First-principles data

ordered SnS1.5Te0.5 in Pmc21 was studied in PBE+D3(BJ), where its crystal density equals 5.098 g/cc, its ⟨dNN⟩ equals 2.645 Å, its cell parameter a equals 3.741 Å, its unit cell dimension b equals 6.540 Å, its length of lattice vector c equals 12.28 Å and its Te–neighbour distance averaged over the 3 closest atoms equals 2.903 Å. hcp yttrium(10-10) surface in P63/mmc (thickness t = 12.5 Å) was studied in PBEsol, where its density of electronic states g(E) within roughly 0.2 eV on either side of the Fermi level equals 1.860 states/eV per atom. Within PBE, Na2LiSn in P63/mmc (remark: without LO-TO splitting) is found to have a highest-frequency Γ mode without LO–TO splitting of 286 cm-1. N substituting for C (site 2 of 6) in ZrSiC2 in P3m1 (1 in 24) was studied in r2SCAN (remark: doubtful), where its cell spin magnetic moment equals 0.923 μB. Within r2SCAN, Rb2Au2I5Cl in Cm is found to have a crystal density of 5.147 g/cc, a ⟨dNN⟩ of 2.769 Å, a cell parameter a of 13.38 Å, a unit cell dimension b of 8.035 Å, a length of lattice vector c of 8.630 Å and an interaxial angle β in the conventional cell of 120.9 degrees. Te substituting for S (TeS) (8-fold site) in RbCu4S3 in P4/mmm (substitution level 1/12) was studied in r2SCAN (remark: doubtful), where its density of electronic states g(E) within roughly 0.4 eV on either side of the Fermi level equals 0.391 states/eV per atom. Within PBEsol, Ga substituting for Si (GaSi) in zinc orthosilicate phase II (substitution level 1/4) is found to have a cell parameter a of 7.049 Å, a length of lattice vector c of 6.550 Å, a mean dopant-site bond length (CN = 4) of 1.839 Å and a change in cell volume per atom of 2.189 %. ordered Cd0.5Hg0.5Te(110) surface in Pmc21 (thickness t = 8.0 Å) was studied in HSE06, where its electron affinity (EA) equals 3.89 eV. Within PBE, zinc-blende gallium(III) arsenide is found to have an E_form of -0.35 eV/atom. When it is measured, the formation enthalpy is -71 kJ/mol (298 K). Within PBEsol, La2Sb in I4/mmm is found to have a cell volume per atom of 31.5 A^3/atom. Experimentally, it has a volume of 32.32 Å³/atom (diffraction). A 2D sheet of Hf3SSe3Te2 in Cm (2L) was studied in rev-vdW-DF2, where its computed VBM–CBM gap equals 0.00 eV. The (110) surface of α-SnS in Pnma (5.7 Å film) was studied in PBE, where its E_vac − E_VBM equals 5.30 eV. In the lab, SnS (Pnma) shows an ionisation energy of 4.71 eV (single crystal, 300 K, XPS). Within optB86b-vdW, Ru2CoPt4Ge2Si2 in P3m1 is found to have a density of electronic states g(E) within roughly 0.4 eV on either side of the Fermi level of 0.605 states/eV per atom. A neutral vacant Al site (VAl) (next to 1 Al and 3 S) in ordered AlSe0.5S0.5 in Pmn21 (calculated in a cell of 32 atoms) was studied in PBEsol+D3(BJ), where its computed max. energy gap near EF equals 1.385 eV and its computed highest occupied to lowest unoccupied eigenvalue gap equals 0.000 eV. Within HSE06@PBE, GeSnSSe(11-20) surface in R3m (thickness t = 4.0 Å) is found to have an electron affinity (EA) of 3.61 eV. Ti in Fm-3m was studied in rev-vdW-DF2, where its density of electronic states g(E) within roughly 0.2 eV on either side of the Fermi level equals 1.651 states/eV per atom and its Fermi-surface average of vF equals 3.631 10⁵ m/s.